Calculated properties

1. GaInAsSb(11-20) slab in R3m, No. 160, 6.6 Å film: PBE surface energy 0.35 J/m2
2. AgAl(10-11) slab in R-3m, No. 166, 10.2 Å film: PBE surface energy 0.79 J/m2
3. BiSbSeTe2 in R3m, No. 160, nanosheet, 2 layers: r2SCAN+D4 (remark: doubtful) IP 4.76 eV
4. ordered MgS0.6Se0.4 in R3m, No. 160: PBE a 4.111 Å, unit cell dimension c 50.29 Å, density 2.542 g/cc, avg. NN distance rNN 2.490 Å, minimum interatomic distance 2.467 Å
5. ordered Na1.5Li0.5O in Pn-3m, No. 224: PBEsol+D3(BJ) formation enthalpy -1.40 eV per atom
6. ZrCuSiAs in P4/nmm, (100) surface, 5.5 Å film: LDA E_vac − EF 4.58 eV
7. CeAgCuGe2 in I-4m2, No. 119: PBE formation enthalpy -0.41 eV per atom
8. cinnabar-type CdTe in P3121, As substituting for Te, 1 in 12: rev-vdW-DF2 computed energy separation between the highest filled and lowest empty states 0.000 eV
9. Ge3Si in P-1, neutral Si-on-Ge antisite (site 1 of 3), 32-atom cell, Ge-rich: optB88-vdW (remark: doubtful: it includes the strain energy of another functional's geometry) formation enthalpy -0.32 eV
10. InGaPAs in Cm, No. 8: PET-OMat-S+D3(BJ) (machine-learned potential) V/N 24.2 Å3/atom
11. zinc-blende InP(110) slab, 10.4 Å film: r2SCAN IP 5.40 eV; vs measured: ionisation energy 5.69 eV (zincblende, (110) face, 300 K, photoemission)
12. ordered Si0.125Ge0.875 in R3, No. 146: Tersoff (force field) V/N 20.6 Å3/atom
13. In4Sn in C2/m, No. 12: PBE minimum interatomic distance 3.299 Å
14. ordered Hf0.5Ti0.5Si in Pmn21, No. 31: vdW-DF2 density of states within about 0.4 eV of the Fermi energy 0.352 states/eV per atom
15. Pt2GeSi in P21/m: PBEsol V/N 15.5 Å3/atom
16. ordered Ge0.5Si2.5N4 in R-3m, No. 166: PBEsol computed largest Eg near the Fermi energy 2.186 eV, computed energy separation between the highest filled and lowest empty states 2.186 eV
17. Ta3CN2 in Pmm2, neutral C-on-N antisite (site 3 of 3), 24-atom cell, from the pure elements: PBEsol formation enthalpy 2.52 eV
18. ordered CsI0.5Br0.5 in P4/mmm, No. 123, Te substituting for Br, 1 in 8: PBEsol (remark: doubtful) largest on-site spin moment 0.419 Bohr magnetons
19. K2As2SnS6 in P-3, No. 147, Cd substituting for As, 1 in 6: PET-OMat-S (machine-learned potential) ΔE_sub 0.84 eV
20. MnNiSeTe in P3m1, No. 156: PBE (remark: doubtful) net magnetization 0.80 μB per atom
21. ordered AlP0.2As0.8(11-20) slab in R3m, No. 160, 4.0 Å film: MACE-MPA-0 (machine-learned potential) surface energy 0.63 J/m2
22. 2H-TaS2 in P63/mmc, No. 194, nanosheet, 2 layers: PBE+D3(BJ) cleavage energy 0.55 J/m2
23. Ta6CN5 in Amm2, (010) surface, 13.7 Å film: PBE E_vac − EF 4.57 eV
24. IrAgSi2 in Pmn21, No. 31: r2SCAN density of states within about 0.2 eV of the Fermi energy 0.327 states/eV per atom
25. BaCu2As2 in I4/mmm, No. 139, Ag substituting for Cu, 1 in 10: PBEsol ΔE_sub 0.25 eV
26. WSTe in R3m, No. 160, nanosheet, 1 layer: r2SCAN+D3(BJ)-ATM (remark: doubtful) E_vac − E_CBM 4.55 eV
27. WMoS4 in P-6m2, neutral S interstitial, 24-atom cell: B3LYP computed largest Eg near the Fermi energy 1.519 eV, computed energy separation between the highest filled and lowest empty states 1.519 eV; vs measured: undoped WMoS4 (alloy, P63/mmc): band gap 1.4 eV (photoluminescence at ambient conditions)
28. CdNiCl4 in C2/m, No. 12: rVV10 largest on-site spin moment 1.471 Bohr magnetons
29. 1T-CrTe2, nanosheet, 4 layers: vdW-DF net magnetization 0.82 μB per atom
30. rhombohedral KNbO3, Mo substituting for Nb, 1 in 7: PBE a 5.713 Å, unit cell dimension c 7.028 Å, doped-site bond distance d_avg, averaged over the 3 nearest neighbours 1.897 Å, lattice volume change on a per-atom basis -0.499 %
31. Ta4WC5(010) slab in Immm, No. 71, 8.8 Å film: PBEsol surface energy 1.80 J/m2
32. WGeSi, (010)-oriented film, about 8 Å thick ({001} on the underlying tetragonal axes), with Ta for the outermost Ge: r2SCAN E_vac − EF 3.50 eV